Calculated properties

crystal	space group	case	functional	computed smallest direct gap [eV]	measured
GaAl2Sb3	P3m1	ε_[0001] = -1.2%, uniaxial	HSE06@PBE	0.851	-
NaAuBr3	C2/m	-	HSE06	0.852	-
tetragonal PbTiO3	P4mm	-	GW (G0W0@PBE)	4.372	-
ordered Cd0.5Hg0.5S	P3m1	-	HSE03	0.927	-
LiF2H	R-3m	-1% biaxial strain in the (0001) plane	PBE0@PBE	11.23	-
AlTaO4	P-4m2	-	GW (G0W0@PBE)	4.582	-
SbSBr	Pnma	-	PBE+D4	1.787	optical gap 2.22 eV (optical absorption)
InGaPAs	Pm	+2.4% biaxial strain in the (100) plane, other dimensions held	HSE06@PBE	0.866	-
wurtzite Si0.5Ge0.5	-	-	LDA	0.358	-
Sc2InAl3Cd3O12	Cm	-	r²SCAN	2.397	-
BaCdF2Cl2	R-3m	-	HSE06@PBE	5.366	-
PbPS3	-	sheet	HSE06	3.004	-
TiSiO4	P-3m1	-	LDA	3.232	-
Al4P2AsSb	Pmm2	ε_[001] = -1.5%, uniaxial	PBE0@PBE	1.970	-
Pt4Tl2Bi3Br3	-	two-dimensional structure, keeping the Pt4Tl2Bi3I3 lattice	GLLB-SC	2.144	-
BAl3As4	Amm2	+1.5% biaxial strain parallel to (100)	HSE06@PBE	1.019	-
Ca2NH	P-3m1	-	PBEsol	1.798	-
ordered Hf0.5Ti0.5O2	I4_1/amd	keeping the HfZrO4 lattice	PBE	1.295	-
Sc4Al3N7	R-3m	-	LDA	1.532	-
1T-SnSe2	P-3m1	+3% biaxial strain parallel to (0001)	r²SCAN+rVV10	0.712	unstrained SnSe2 (CdI2 type, P-3m1): smallest direct gap 1.97 eV (single crystal, 77 K, allowed direct transitions, optical absorption edge)
cubic CsSnBr3	Pm-3m	+1% biaxial strain in the (110) plane	LDA	0.246	-
HfZr2SiO8	P-4m2	-	revPBE	1.853	-
PbCl2-type SnCl2	-	-	GLLB-SC	5.194	band gap 3.9 eV (300 K, diffuse reflectance)
SrTiO3	P4/mbm	+1.6% biaxial strain parallel to (110)	PBEsol	1.822	unstrained SrTiO3 (Pm-3m): smallest direct gap 3.74 eV (photoelectrolysis quantum efficiency)